Computed values

PBE+U run on cubic perovskite caesium cadmium fluoride (space group Pm-3m) finished: modulus of rigidity (Hill average) = 24.04 GPa, isotropic Young's modulus in the Voigt–Reuss–Hill (VRH) scheme = 62.75 GPa, elastic modulus C11 = 94.03 GPa, elastic modulus C12 = 33.58 GPa, elastic modulus C44 = 20.61 GPa; vs experiment: shear modulus 28.04 GPa (cubic perovskite, 298 K, Hill average of single-crystal elastic constants, ultrasonic pulse), C11 107.8 GPa (elastic wave velocities), C12 40.5 GPa (elastic wave velocities), C44 25 GPa (elastic wave velocities)
DFT-PBEsol run on Pb4SSeTe2 (space group Pmm2), biaxial ε∥ = +0.8%, (001) plane (remark: doubtful: the gap is so narrow that the bands may be inverted) finished: hole eff. mass (directional harmonic avg.) = 0.101 m0
DFT (LDA) run on SnSi7C8 (space group Cm) (remark: doubtful: it includes the strain energy of another functional's geometry) finished: formation energy from the elements = -0.08 eV atom⁻¹
DFT-PBEsol run on CsNaO8I2 (space group R-3m) (remark: doubtful) finished: mean distance to the closest neighbouring atom = 1.952 Å
PET-OMAD-S (machine-learned potential) run on B2 YRh (space group Pm-3m) (remark: without LO-TO splitting) finished: highest Γ-point phonon frequency = 148 1/cm
HSE06@PBE run on beta-cristobalite silicon(IV) oxide (space group I-42d) finished: calculated band gap = 7.54 eV; vs experiment: SiO2 (phase not stated): band gap 9.0 eV (300 K)
PBE+D3(BJ) run on TaMoS3Te (space group P3m1) finished: volume per atom = 19.1 Å3/atom
SevenNet-l3i5 (machine-learned potential) run on InLaSb (space group I41md), P = 1 GPa finished: volume per atom = 31.0 Å3/atom